When CsRhSe2 in R-3m is calculated with PET-OMat-S (machine-learned potential), the average volume per atom is 26.1 Å^3/atom. When MgNbPt$_{2}$ in P4/mmm is calculated with PET-OMat-S (machine-learned potential), the C44 is 108.8 GPa, the Hill-averaged Poisson ratio is 0.272, the v$_{L}$ (polycrystal) is 4.564 km s⁻¹, the polycrystalline shear wave velocity is 2.556 km s⁻¹ and the Debye temperature from elastic constants is 335.0 K. Experimentally, unstrained TiSe (P63/mmc) has a volume of 17.06 Å³/atom (diffraction). When NiAs-type TiSe in P6$_{3}$/mmc (biaxial ε$_{∥}$ = +2%, (11-20) plane) is calculated with rVV10, the average volume per atom is 18.3 Å^3/atom. When In$_{2}$Ga$_{2}$PAs$_{3}$ in P3m1 (uniaxially strained by +1.2% along [0001]) is calculated with CAM-B3LYP, the calculated smallest valence-to-conduction band gap at the same k-point is 2.646 eV, the strain energy is 1.610 meV per atom and the uniaxial stress σ (positive in tension) is 1.729 GPa. When baddeleyite-type TiO$_{2}$ (biaxial ε$_{∥}$ = +3%, (001) plane) is calculated with HSE06 hybrid DFT (remark: doubtful: it relaxed to a cell whose proportions differ from the given one's by over 8%), the lowest optical-branch frequency at the BZ center (negative for an imaginary mode) is 76.53 cm-1. When TaCoIrAl in Pmmm is calculated with PBEsol+DMFT, the largest persistent d-electron local moment in the paramagnet is 0.440 μ_B, the instantaneous d-shell moment (maximum over sites) is 1.473 μ_B and the quasiparticle mass renormalisation is 1.434. We ran HLE16 on Li$_{3}$GaI$_{4}$ in I4/mmm and found that its conduction-band effective mass is 0.36 m_0. We ran HSE06 hybrid DFT on PdSiTe in F-43m and found that its B$_{0}$ is 96 GPa. We ran DFT-LDA on GaAl$_{2}$PAs$_{2}$ in P3m1 (at 4 GPa) and found that its calculated smallest valence-to-conduction band gap at the same k-point is 1.662 eV. When LiCu2BiS4 in I-42m is calculated with r2SCAN+SOC, the density of electronic states g(E) within roughly 0.2 eV on either side of the Fermi level is 0.418 states/eV per atom. When In4PAsSb2 in R3m is calculated with r2SCAN meta-GGA, the length of lattice vector a is 4.442 Å, the c-axis lattice parameter is 43.62 Å, the theoretical density is 5.404 g/cm³ and the average nearest-neighbor distance ⟨d$_{NN}$⟩ is 2.677 Å. When Cs2SrZn2Se2S2 in C2/m is calculated with optB86b-vdW (remark: doubtful: it includes the strain energy of another functional's geometry), the formation energy is -1.34 eV per atom. We ran SevenNet-l3i5 (machine-learned potential) on ordered Cd$_{0.5}$Zn$_{0.5}$Se in P-4m2 and found that its average volume per atom is 26.7 Å^3/atom. We ran DFT (PBEsol) on Ag$_{5}$Ge in Amm2 and found that its length of lattice vector a is 4.678 Å, its c-axis lattice parameter is 4.989 Å, its theoretical density is 10.14 g/cm³, its average nearest-neighbor distance ⟨d$_{NN}$⟩ is 2.849 Å and its mean nearest-neighbour (NN) distance of germanium for a coordination number of 12 is 2.865 Å. When Ga2Se2Te in I41md (+3% biaxial strain in the (100) plane) is calculated with PET-OMat-S (machine-learned potential), the strain energy is 6.900 meV per atom and the mean in-plane stress σ$_{∥}$ (positive = tensile) is 1.198 GPa. When Mg$_{2}$SnTe$_{3}$ in P-3m1 is calculated with PET-OMat-S (machine-learned potential), the C44 is 28.81 GPa, the Hill-averaged Poisson ratio is 0.259, the v$_{L}$ (polycrystal) is 3.788 km s⁻¹, the polycrystalline shear wave velocity is 2.159 km s⁻¹ and the Debye temperature from elastic constants is 233.0 K.